First-principles data

HgGeAsBi (space group R3m, no. 160) by LDA → density of states within about 0.2 eV of the Fermi energy 0.573 states/eV per atom, Fermi-surface average of v_F 3.450 10⁵ m/s
MgSnGe2N4 (space group Cm, no. 8) by r²SCAN → CBM effective mass 0.61 m₀
SnCSi2S8 (space group P3m1, no. 156) by GGA-PBEsol (remark: doubtful) → density of states within about 0.4 eV of the Fermi energy 0.592 states/eV per atom
TiWRuPt (space group P4mm, no. 99) by PET-OMat-S (machine-learned potential) → ΔH_f -0.32 eV/atom
Li2Ga5 (space group P4/mbm, no. 127) by MS2 (remark: doubtful: it includes the strain energy of another functional's geometry) → ΔH_f -0.18 eV/atom
B20 RuSi by PET-OMat-S (machine-learned potential) → average volume per atom 13.3 Å³ per atom
Cd3In (space group Pm-3m, no. 221) by GGA-PBEsol → ρ 8.532 g/cm^3, avg. NN distance r_NN 3.145 Å, lattice parameter a 4.448 Å, average Cd-site bond length (12 nearest neighbors) 3.145 Å
hcp Ru (space group P6_3/mmc, no. 194), under biaxial strain of -2.4% in the (10-10) plane, other dimensions fixed by revPBE → density of states within about 0.2 eV of the Fermi energy 0.758 states/eV per atom, Fermi-surface average of v_F 7.082 10⁵ m/s
ScNi3 (space group Pm-3m, no. 221) by GGA-PBEsol → magnetic moment per atom 0.13 Bohr magnetons per atom
Mg3CO (space group Cmme, no. 67), pressure: 16 GPa by LDA → density of states within about 0.2 eV of the Fermi energy 0.102 states/eV per atom
Ta (space group Im-3m) by GGA-PBE → ρ 16.45 g/cm^3, avg. NN distance r_NN 2.874 Å, lattice parameter a 3.318 Å, average Ta-site bond length (8 nearest neighbors) 2.874 Å; vs observed: density = 16.6 g/cm³ (bulk), a = 3.3 Å (bcc, bulk)
Pb2ScTaO6 (space group Fm-3m), on the lattice of Pb2TlTaO6 by GGA-PBE → avg. NN distance r_NN 2.237 Å, average Sc-site bond length (6 nearest neighbors) 2.169 Å
BaSnO2 (space group Cmc21) by GGA-PBE → m_h* (harmonic average over directions) 0.568 m₀
GeSi2 (space group Imm2) by GGA-PBE → average volume per atom 21.4 Å³ per atom
Ga3AlO6 (space group R3, no. 146), under biaxial strain of +2% in the (0001) plane, other dimensions fixed by HSE06@PBE → calculated minimum vertical band gap 4.249 eV; vs observed: Al0.5Ga1.5O3 (alloy, monoclinic beta, C2/m): band gap = 5.15 eV (film, XPS energy loss onset)
zinc-blende BP (space group F-43m, no. 216) by r²SCAN+D3(BJ) → incompressibility 173 GPa; vs observed: bulk modulus = 169 GPa
Ni2In3 (space group P-3m1, no. 164), under biaxial strain of +1.5% in the (11-20) plane, other dimensions fixed by WC → density of states within about 0.2 eV of the Fermi energy 0.336 states/eV per atom
TaNbMo2Co8 (space group P3m1) by MACE-MPA-0 (machine-learned potential) → ΔH_f -0.09 eV/atom
high quartz (SiO2), -0.5% axial strain in the [0001] direction by vdW-DF2 (remark: without LO-TO splitting) → highest Γ-point phonon frequency 1124 cm-1; vs observed: unstrained SiO2 (rutile (stishovite), P42/mnm): highest zone-centre phonon = 967 cm⁻¹ (Raman scattering)
tetragonal SrTiO3 (space group I4/mcm), -1% biaxial strain in the (001) plane by LDA (remark: without LO-TO splitting) → highest Γ-point phonon frequency 868 cm-1; vs observed: unstrained SrTiO3 (cubic perovskite, Pm-3m): highest zone-centre phonon = 546 cm⁻¹ (earlier experimental reports)
SiSn (space group Fm-3m, no. 225) by PBE+SOC (remark: doubtful: the k-mesh, or the interpolation on it, may be too coarse) → density of states within about 0.2 eV of the Fermi energy 0.507 states/eV per atom, Fermi-surface average of v_F 12.95 10⁵ m/s
CdMnSeTe (space group R3m, no. 160), treated as non-magnetic by GGA-PBEsol → average volume per atom 24.0 Å³ per atom
PbSi9 (space group I-4, no. 82) by GGA-PBE → average volume per atom 22.0 Å³ per atom
InGa2P3 (space group R3), at 4.5 GPa by TASK → CBM effective mass 0.20 m₀